Formula	Symmetry	Case	Method	Result	experiment
tetragonal Se4 Te1 Zn5	I-4m2, no. 119	+2% equibiaxial strain in (100)	HSEsol	theoretical minimum direct energy gap 1.725 eV; strain energy 7.002 meV atom⁻¹; average in-plane stress (tensile positive) 2.354 GPa	-
rhombohedral As1 Cu1 Na5 Sb1	R3m, no. 160	-	ωB97X	theoretical minimum direct energy gap 5.170 eV	-
B2 CsI	-	at 1 GPa	vdW-DF	theoretical minimum direct energy gap 4.236 eV	CsI (B2 (CsCl type), Pm-3m): band gap = 6.4 eV (at zero pressure)
Sr2TeBr2	R-3m	+2.25% uniaxial strain along [0001]	DD-RSH-CAM	theoretical minimum direct energy gap 5.115 eV	-
tetragonal Mg1 O2 Zn1	P-4m2, no. 115	at 5 GPa	GLLB-SC	theoretical minimum direct energy gap 4.426 eV	Mg1 O2 Zn1 (alloy, P63mc): band gap = 4.5 eV (film)
AlNbO4	I-4m2	+2% biaxial strain in the (001) plane	TASK	theoretical minimum direct energy gap 2.782 eV	-
tetragonal Cs1 Rb3 S2	P-4m2, no. 115	-	r2SCAN-L	theoretical minimum direct energy gap 2.126 eV	-
monoclinic Br4 F4 Pb3 Sn1	Cm, no. 8	+1.6% axial strain in the [010] direction	rVV10	theoretical minimum direct energy gap 2.402 eV	-
monoclinic I4 Li1 Rb2 Tl1	P2/m, no. 10	-	HSE06	theoretical minimum direct energy gap 4.149 eV	-
CaO2	C2/c	-	HSE06	theoretical minimum direct energy gap 5.209 eV	-
orthorhombic Al4 As3 P1	Pmm2, no. 25	lattice fixed to that of Ga4PAs3	r2SCAN0	theoretical minimum direct energy gap 2.991 eV	-
orthorhombic Bi1 F6 N1 O2	Cmmm, no. 65	-	HSE06+D3	theoretical minimum direct energy gap 5.310 eV	-
Sr3V2O8	R-3m	-3% biaxial strain in the (10-10) plane	r2SCAN+SOC	theoretical minimum direct energy gap 4.246 eV	unstrained Sr3V2O8 (R-3m): band gap = 3.45 eV (powder, 295 K, UV-visible diffuse reflectance)
trigonal Cd1 Hg1 Se4 Zn2	P3m1, no. 156	at 2 GPa	HSE06	theoretical minimum direct energy gap 1.140 eV	-
hexagonal C1 F1 La1 O3	P-62m, no. 189	+3.6% [0001]/[11-20] shear strain	HSE06	theoretical minimum direct energy gap 7.033 eV	-
trigonal Mg3Sb2	-	-	PBE0	theoretical minimum direct energy gap 2.340 eV	-
Pb2SnSTe2	P3m1	+1.6% biaxial strain in the (0001) plane	HSE06	theoretical minimum direct energy gap 0.787 eV; strain energy 3.300 meV atom⁻¹; average in-plane stress (tensile positive) 1.088 GPa	-
tetragonal Ba4 Pb1 Se4 Te1	I4/m, no. 87	-	r²SCAN	theoretical minimum direct energy gap 2.218 eV	-
rhombohedral C1 S2	R-3c, no. 167	at 2 GPa	r2SCAN+D3(BJ)	theoretical minimum direct energy gap 2.761 eV	-
rhombohedral Al1 As1 Ga1 P1	R3m, no. 160	-1% axial strain in the [0001] direction	PBEsol	theoretical minimum direct energy gap 1.128 eV	-
monoclinic Cd1 Cu2 Se1 Sn1 Te3	Cm, no. 8	+3% axial strain in the [010] direction	HSE06	theoretical minimum direct energy gap 0.612 eV; strain energy 4.576 meV atom⁻¹; tension-positive uniaxial stress 1.670 GPa	-
Rb2AuCl	Fm-3m	on the lattice of Cs2AuCl	PBEsol	theoretical minimum direct energy gap 3.293 eV	-
cubic Li1 Pt1 Sn1 Y1	F-43m, no. 216	-	B3LYP	theoretical minimum direct energy gap 2.204 eV	-
post-perovskite MgSiO3	-	-	HSE06	theoretical minimum direct energy gap 7.019 eV	MgSiO3 (enstatite, Pbca): band gap = 8.8 eV (300 K, normal-incidence specular reflectance)